Computed values

r²SCAN gives CsMnFeF₆ (P4₁) a largest atomic moment of 4.03 μB, a magnetisation of 0.00 T and a lead of parallel spins over the best other order of -129 meV per magnetic atom.

r²SCAN predicts that Mn₂Au (P6₂22) has a largest atomic moment of 4.04 μB, a magnetisation of 0.00 T, a size of the spin polarisation at Fermi level of 0.0 % and a lead of parallel spins over the best other order of -253 meV per magnetic atom. Experiment gives Mn2Au (tetragonal I4/mmm) an ordered moment of 4 μB (for Mn, neutron powder diffraction).

r²SCAN gives Cr₂FeCoAs₂ (I4̄2d) a largest atomic moment of 2.79 μB, a magnetisation of 0.40 T and a size of the spin polarisation at Fermi level of 91 %.

r2SCAN+rVV10 predicts that CoCO₃ (R3̄c) has a largest atomic moment of 2.58 μB, a magnetisation of 0.00 T and a lead of parallel spins over the best other order of -10 meV per magnetic atom. In the lab, CoCO3 (R-3c) shows a saturation magnetisation of 0.0603 T (in the basal plane, spontaneous weak ferromagnetic moment of canted antiferromagnet, not sublattice saturation).